First-principles data

tetragonal Cs3AgAuCl2Br3 (space group I4mm)
functional: MACE-MPA-0 (machine-learned potential)
volume: 40 Å³/atom

orthorhombic Rb2VCl3F (space group Immm), under uniaxial strain of +2.4% in the [001] direction
functional: PBEsol
remark: not the ground state
volume: 25 Å³/atom

trigonal CGe6Si (space group P3m1)
functional: r²SCAN
volume: 20 Å³/atom

tetragonal KAgC2 (space group P4/mmm), -2.25% biaxial strain parallel to (110)
functional: LDA
volume: 21 Å³/atom

LiTiTe2 (space group P-3m1)
functional: LDA
volume: 22 Å³/atom

orthorhombic TiV2Ru (space group Immm)
functional: PBEsol
volume: 14 Å³/atom

tetragonal NiPt5Fe2 (space group I4/mmm), -1.2% biaxial strain parallel to (001)
functional: EAM (force field)
volume: 13 Å³/atom

triclinic SAt (space group P-1)
functional: LDA
remark: doubtful: it relaxed to a cell whose proportions differ from the given one's by over 8%
volume: 36 Å³/atom

CsNaCrCl6 (space group P312)
functional: PBEsol
volume: 32 Å³/atom

rhombohedral RbBrF6 (space group R-3m), +1.5% biaxial strain parallel to (10-10)
functional: PET-OMat-S (machine-learned potential)
volume: 18 Å³/atom

tetragonal YSc2InN4 (space group P4/mmm), +2% biaxial strain parallel to (001)
functional: r²SCAN
volume: 13 Å³/atom

CsYS2 (space group R3m)
functional: PBEsol
volume: 28 Å³/atom

monoclinic ordered WSe0.75S0.25Te (space group Pm)
functional: rVV10
volume: 24 Å³/atom

monoclinic Na2Li2PtO4 (space group C2/m)
functional: r²SCAN
volume: 11 Å³/atom

tetragonal Cu2HgPbSe4 (space group I-42m)
functional: PBEsol
volume: 25 Å³/atom

rhombohedral ordered Mg0.4Zn0.6S0.8Te0.2 (space group R3m), +0.75% biaxial strain parallel to (0001)
functional: r²SCAN
volume: 23 Å³/atom

tetragonal BaGaAlSe4 (space group P4/nbm)
functional: PBEsol
volume: 28 Å³/atom

monoclinic CaZrSb2 (space group Cm)
functional: HSE06
volume: 29 Å³/atom

tetragonal BaBiO2I (space group I4mm)
functional: PBEsol
volume: 24 Å³/atom
measured: BaBiO2I (Cmcm): volume = 24.69 Å³/atom (diffraction)

cubic FeCoAl2 (space group Fm-3m), at p = 15 GPa
functional: LDA
volume: 10 Å³/atom

SrSn (space group Cmcm)
functional: r²SCAN
volume: 35 Å³/atom
measured: volume = 33.92 Å³/atom (diffraction)

rhombohedral Ca3Sb2S4Te2 (space group R-3m)
functional: rVV10
volume: 27 Å³/atom

rhombohedral Pb3CdSnS5 (space group R3m)
functional: r2SCAN+rVV10
volume: 24 Å³/atom

trigonal MgMn2O8 (space group P-3m1)
functional: rVV10
volume: 14 Å³/atom

TlZrS2Cl (space group P21/m)
functional: HSE06
volume: 27 Å³/atom

tetragonal RhPdZnAl (space group P4mm), at p = 6 GPa
functional: MACE-MPA-0 (machine-learned potential)
volume: 14 Å³/atom

tetragonal SrMgZnGa2 (space group I-4m2), -0.75% biaxial strain parallel to (110)
functional: r2SCAN+SOC
volume: 22 Å³/atom

orthorhombic SrPb2Te3 (space group Immm)
functional: PBEsol
volume: 34 Å³/atom

Sr2H2BrI (space group P4mm)
functional: r2SCAN+D3(BJ)
volume: 24 Å³/atom

hexagonal WTiMo2S8 (space group P-6m2)
functional: GFN1-xTB (tight binding)
remark: doubtful: it relaxed to a cell whose proportions differ from the given one's by over 8%
volume: 17 Å³/atom

hexagonal ordered Si0.5Sn0.5 (space group P63mc), at p = 2 GPa
functional: LAK
volume: 28 Å³/atom

orthorhombic Zr2TiVAs2 (space group Immm)
functional: HSE06
volume: 17 Å³/atom